Simulation summary

r²SCAN run on Mg3Rh2Au [Cmmm, #65] finished: average volume per atom = 15.4 Å³ per atom
PBEsol run on Ba2SrPbS4 [P2/m, #10] finished: average volume per atom = 28.9 Å³ per atom
BLYP run on Fe2CoPd [Cmmm, #65] finished: average volume per atom = 13.3 Å³ per atom
MACE-MPA-0 (machine-learned potential) run on Y2PtN2 [I4/mmm] finished: average volume per atom = 15.3 Å³ per atom
PBEsol run on TlCoCl3 [P63/mmc], -1.6% biaxial strain in the (10-10) plane finished: average volume per atom = 22.2 Å³ per atom
SCAN+rVV10 run on CsK3AuCl3 [Pm-3m, #221], under biaxial strain of +3% in the (111) plane finished: average volume per atom = 35.7 Å³ per atom
CHGNet 0.3.0+D3(BJ) (machine-learned potential) run on ScAlN2 [R-3m, #166], at 8 gigapascals finished: average volume per atom = 9.3 Å³ per atom
PBEsol run on Sr4HfPbO8 [P2/m] finished: average volume per atom = 15.0 Å³ per atom
rVV10 run on Bi2Te3-type diindium tritelluride, ε_[11-20] = +4.5%, uniaxial finished: average volume per atom = 32.6 Å³ per atom; vs experiment: unstrained In2Te3 (F-43m): volume = 35.18 Å³/atom (diffraction)
HSE06 run on tetragonal tungstic oxide [P4/ncc, #130], under biaxial strain of -2% in the (001) plane finished: average volume per atom = 13.3 Å³ per atom; vs experiment: unstrained WO3 (P4/ncc): volume = 13.74 Å³/atom (diffraction)
r²SCAN+D4 run on Zn3N2 [C2/m] finished: average volume per atom = 10.8 Å³ per atom
PBEsol run on YAlO3 [Pnma], +2.4% uniaxial strain along [100] finished: average volume per atom = 10.2 Å³ per atom; vs experiment: unstrained YAlO3 (P63/mmc): volume = 12.34 Å³/atom (diffraction)